We ran PBE+D3(BJ) on a neutral O interstitial in TiSn2S3Se3 in P3m1 (36-atom cell) and found that its largest shift of a host atom is 0.382 Å.

When the (100) surface plane of PtNi3 in No. 12 (12.7 Å thin film) is calculated with DFT-PBEsol, the calculated band gap is 0.00 eV.

We ran DFT-PBEsol on the (001) surface plane of metallic silver (Ag) in No. 225 (12.0 Å thin film) and found that its work function is 4.40 eV. In experiments on it, the work function is 4.64 eV (fcc, single crystal, (001) face).

We ran MACE-MPA-0 (machine-learned potential) on the (100) surface of CaPd2Ge2 in I4/mmm (6.5 Å film) and found that its surface energy is 0.88 J/m².

When the (11-20) surface plane of ordered Mg0.5Zn0.5O in No. 160 (8.0 Å thin film) is calculated with rigid-ion Morse (force field), the surface energy is 1.28 J/m².

We ran DFT-PBEsol on a neutral Li vacancy in LiMgPtSn in F-43m (32-atom cell) and found that its density of states within about 0.4 eV of the Fermi level is 0.274 states/eV per atom.

When a sheet of bismuth sulphide (Bi2S3) is calculated with DFT-PBEsol, the electron affinity is 4.46 eV.

When GaAlO3 in R32 is calculated with DFT-PBE, the hole mass (harmonic mean over directions) is 1.570 m_e.

When a neutral vacancy on the nickel sublattice (16-fold site) in AuBe5-type ZrNi5 in No. 216 (24-atom host supercell) is calculated with DFT-PBE (remark: doubtful), the density of states within about 0.4 eV of the Fermi level is 1.134 states/eV per atom and the spin polarisation near the Fermi level is -5.61 %.

When the (110) surface of ZnTe in F-43m (10.9 Å film) is calculated with DFT-PBE, the ionization potential is 5.19 eV. In the lab, it shows an ionisation energy of 5.75 eV ((110) face).

We ran DFT-PBEsol on aluminium orthophosphate (AlPO4) in No. 82 (at a (001) biaxial strain of -1.5%) and found that its lattice constant a is 4.961 Å and its lattice constant c is 7.458 Å. Experimentally, unstrained AlPO4 (I-4) has a = 4.85, c = 6.6 Å (diffraction).

We ran DFT-PBEsol on a neutral vacancy on the titanium sublattice (site 1 of 2) in strontium titanium trioxide (SrTiO3) in No. 194 (30-atom host supercell) and found that its largest spin moment on one atom is 0.415 μB.